Simulation summary

Calculations on zinc sulfide (ZnS) [R3m] (on the lattice of ZnSe) with LDA yield a calculated band gap of 1.42 eV. When unstrained ZnS (zincblende, F-43m) is measured, the band gap is 3.54 eV (300 K, direct).

With PBEsol, we obtain for alpha-sodium borohydride [F-43m] a volume of 9.0 Å³ per atom.

With HSE06, we obtain for CdZnSn<sub>2</sub>O<sub>6</sub> [R3] a calculated smallest direct gap of 3.145 eV.

Calculations on VCu3 [Fm-3m] with HSEsol yield a bulk modulus of 180 GPa.

With SevenNet-0 (machine-learned potential), we obtain for LaPtAs [I4<sub>1</sub>md] a lowest optical phonon at the zone centre (negative if imaginary) of 45.30 cm⁻¹.

Calculations on MnIr<sub>2</sub> [Cmmm] (+2.4% uniaxial strain along [010]) with PBEsol yield a volume of 13.4 Å³ per atom.

Calculations on Mg<sub>2</sub>Cd<sub>4</sub>S<sub>3</sub>Se<sub>3</sub> [P3m1] (at 3 GPa) with r2SCAN (remark: without LO-TO splitting) yield a top optical phonon of 389 cm⁻¹.

With HSE06, we obtain for WC-type zirconium monotelluride (-1.5% uniaxial strain along [11-20]) a lowest optical phonon at the zone centre (negative if imaginary) of 208.6 cm⁻¹.

Calculations on CdZn<sub>4</sub>Se<sub>2</sub>Te<sub>3</sub> [R3m] (-1% uniaxial strain along [1-100]) with PBEsol yield a volume of 26.7 Å³ per atom.

Calculations on Ta<sub>2</sub>Se [P4/nmm] with r2SCAN+D3(BJ) yield a lattice constant a of 3.364 Å, a lattice constant c of 9.907 Å, a density of 13.06 g/cm³, a mean distance to the nearest neighbour of 2.717 Å, a shortest distance from Ta to its first shell of neighbours of 2.665 Å and a longest distance from Ta to its first shell of neighbours of 3.364 Å. When Ta2Se (P4/nmm) is measured, a = 3.375, c = 9.832 Å.

Calculations on Ta<sub>4</sub>CuNi<sub>2</sub> [Cmmm] with PBEsol (remark: without LO-TO splitting) yield a top optical phonon of 327 cm⁻¹.

Calculations on ScZn<sub>3</sub>AlO<sub>6</sub> [R3m] with PBEsol yield a volume of 11.1 Å³ per atom.